Crystal  Symmetry  Functional  Result  experiment
RbRu4O8  I4/m  r2SCAN+rVV10  largest atomic moment 0.80 μB; magnetisation 0.00 T; size of the spin polarisation at Fermi level 0.0 %; lead of parallel spins over the best other order -58 meV per magnetic atom  -
rubidium hexafluororuthenate(V)  #148  r²SCAN  largest atomic moment 1.63 μB; magnetisation 0.00 T; lead of parallel spins over the best other order -2 meV per magnetic atom  -
zirconium titanium chromium germanide ZrTi$_{2}$Cr$_{3}$Ge$_{3}$  #38  r²SCAN  largest atomic moment 2.55 μB; magnetisation 0.46 T; size of the spin polarisation at Fermi level 5 %; lead of parallel spins over the best other order 128 meV per magnetic atom  -
bismuth copper oxide BiCu$_{2}$O$_{4}$  #88  r2SCAN+rVV10  largest atomic moment 0.55 μB; magnetisation 0.00 T  -
silver copper fluoride Ag$_{3}$CuF$_{6}$  #164  r²SCAN  largest atomic moment 1.05 μB; magnetisation 0.00 T; lead of parallel spins over the best other order -29 meV per magnetic atom  -
Be$_{2}$CrO$_{4}$H  #164  r2SCAN+rVV10  largest atomic moment 2.30 μB; magnetisation 0.00 T; lead of parallel spins over the best other order -137 meV per magnetic atom  -
lithium manganese fluoride Li$_{2}$MnF$_{5}$  #15  GGA-PBE  largest atomic moment 3.15 μB; magnetisation 0.00 T; lead of parallel spins over the best other order -17 meV per magnetic atom  -
lead chromium oxide PbCr$_{2}$O$_{4}$  #227  GGA-PBE  largest atomic moment 2.48 μB; magnetisation 0.78 T; lead of parallel spins over the best other order 1 meV per magnetic atom  -
thallium iron palladium fluoride TlFePdF$_{6}$  #47  r2SCAN+U  largest atomic moment 4.01 μB; magnetisation 0.00 T; lead of parallel spins over the best other order -87 meV per magnetic atom  -
Ti-V-In compound Ti$_{2}$VIn  #131  GGA-PBE  largest atomic moment 1.35 μB; magnetisation 0.00 T; size of the spin polarisation at Fermi level 0.0 %; lead of parallel spins over the best other order -65 meV per magnetic atom  -
iron scandium oxide FeScO$_{3}$  #194  r2SCAN+U  largest atomic moment 3.81 μB; magnetisation 0.00 T; lead of parallel spins over the best other order -216 meV per magnetic atom  FeScO3 (R3c): ordered moment = 3.71 μB (for Fe, 5 K, neutron powder diffraction)
chromium(II) fluoride  #55  r2SCANh  largest atomic moment 2.90 μB; magnetisation 0.00 T; lead of parallel spins over the best other order -137 meV per magnetic atom  CrF2 (distorted rutile, P21/c): ordered moment = 3.96 μB (for Cr)